Formula & Space group & Case & Functional & Result & lab value \\
\hline
barium nickel arsenide BaNi₂As₂ & C2/m, No. 12 & +1.6% biaxial strain in the (001) plane, other dimensions held & PBE+SOC & near-Fermi-level density of states (DOS, window half-width ≈ 0.2 eV) 0.696 states/eV per atom & - \\
tantalum chromium nitride TaCrN₂ & Imm2, No. 44 & - & DFT (PBE) & formation energy -0.79 eV per atom & - \\
BAl3As4 & Amm2 & +1.5% biaxial strain in the (100) plane & GLLB-SC & computed band gap Eg 0.67 eV & - \\
fluorite-type CoSi2 & Fm-3m & +1% uniaxial strain along [111] & DFT (PBEsol) & lowest optical phonon frequency at Γ (imaginary shown as negative) 334.3 cm^-1 & - \\
zinc-blende ZrC & - & - & PET-MAD-S 1.6 (machine-learned potential) & G_VRH 49.65 GPa; E_Hill 134.3 GPa; energy relative to the rock-salt phase 618.2 meV atom⁻¹ & ZrC (Fm-3m): shear modulus 170 GPa (single crystal), Young's modulus 400 GPa (ceramic, typical value) \\
manganese selenide MnSe & P6₃/mmc, No. 194 & - & SCAN & net spin moment 0.00 μB per atom & - \\
strontium zinc fluoride SrZnF₄ & Cmc2₁, No. 36 & - & r2SCAN meta-GGA & formation energy -3.40 eV per atom & - \\
titanium vanadium oxide TiVO₄ & Cmmm, No. 65 & -2.4% biaxial strain in the (100) plane, other dimensions held & MACE-MPA-0 (machine-learned potential) & E_strain 21.68 meV atom⁻¹; average of the two in-plane principal stresses (tension taken as positive) -14.49 GPa & - \\
cadmium mercury zinc oxide CdHg₃Zn₂O₆ & P3m1, No. 156 & - & r2SCAN meta-GGA & theoretical density 8.515 g/cm³; mean distance to the closest neighbouring atom 2.076 Å; unit-cell edge length a 3.425 Å; lattice constant c 18.06 Å; O-site bond length averaged over the 4 nearest neighbours 2.166 Å & - \\
MnS2 & Pa-3 & - & MACE-MPA-0 (machine-learned potential) & V/N 13.7 Å³ per atom & - \\
scandium indium aluminum nitride Sc₂InAl₂N₅ & R-3m, No. 166 & +2% uniaxial strain along [0001] & DFT (PBEsol) & E_strain 5.468 meV atom⁻¹; σ (uniaxial, tension positive) 8.608 GPa & - \\
orthorhombic Li₂NiO₂ & - & - & r2SCAN meta-GGA & V/N 9.2 Å³ per atom & volume 9.39 Å³/atom (diffraction) \\
NbNi2Zn & P4/mmm & - & DFT (PBE) & near-Fermi-level density of states (DOS, window half-width ≈ 0.2 eV) 0.598 states/eV per atom; Fermi velocity averaged over the Fermi surface 4.056 10⁵ m/s & - \\
Sn₂Pt₂S₇Se & P3m1, No. 156 & - & HSE06 hybrid DFT & computed lowest direct bandgap 1.936 eV & - \\
HfSSe & - & sheet & HSE06 hybrid DFT & conduction band minimum below the vacuum level 4.83 eV & - \\
zirconium titanium palladium silicide Zr₂TiPdSi₄ & Pm, No. 6 & -2.4% biaxial strain in the (010) plane & DFT (PBEsol) & near-Fermi-level density of states (DOS, window half-width ≈ 0.2 eV) 0.579 states/eV per atom; E_strain 13.56 meV atom⁻¹; average of the two in-plane principal stresses (tension taken as positive) -5.723 GPa & - \\
4H-Ge & P6₃/mmc, No. 194 & - & PET-OMat-S (machine-learned potential) & lowest optical phonon frequency at Γ (imaginary shown as negative) 47.14 cm^-1 & - \\
Ni₆SbSe₂ & I4mm, No. 107 & - & DFT-LDA & mean distance to the closest neighbouring atom 2.365 Å; unit-cell edge length a 3.627 Å; lattice constant c 18.11 Å; average distance from the Se site to its first coordination shell 2.398 Å & - \\
strontium hafnium tin oxide Sr₂HfSnO₆ & I4/m, No. 87 & - & DFT (PBEsol) & unit-cell edge length a 5.698 Å; lattice constant c 8.220 Å; theoretical density 7.072 g/cm³; mean distance to the closest neighbouring atom 2.164 Å & - \\
KNaI2 & R-3m & -1.5% biaxial strain in the (0001) plane & PET-MAD-S 1.6 (machine-learned potential) & V/N 37.7 Å³ per atom & - \\
RhPtPb₄ intermetallic & Cmme, No. 67 & +2% uniaxial strain along [100] & DFT (PBE) & E_strain 2.141 meV atom⁻¹; σ (uniaxial, tension positive) 1.434 GPa & - \\
calcium manganese silicide CaMnSi & P4/nmm, No. 129 & +1.5% uniaxial strain along [001] & PW91 & near-Fermi-level density of states (DOS, window half-width ≈ 0.2 eV) 0.719 states/eV per atom; near-EF spin polarization -11.97 %; maximum site-projected spin moment 2.097 Bohr magnetons & unstrained CaMnSi (P4/nmm): ordered moment 3.27 μB (powder, for Mn, neutron diffraction) \\
bismuth ruthenium iron oxide Bi₂RuFeO₆ & R3, No. 146 & - & DFT (PBE) & V/N 12.8 Å³ per atom & - \\
PbSi₄Ge₅ & I-4m2, No. 119 & - & DFT (PBE) & single-crystal elastic constant C44 48.08 GPa; polycrystalline Poisson's ratio ν (Hill average) 0.230; speed of sound (longitudinal, polycrystalline) 4.938 km s⁻¹; transverse elastic wave velocity in the polycrystal 2.924 km s⁻¹; Debye temperature ΘD from the average sound velocity 334.9 K & - \\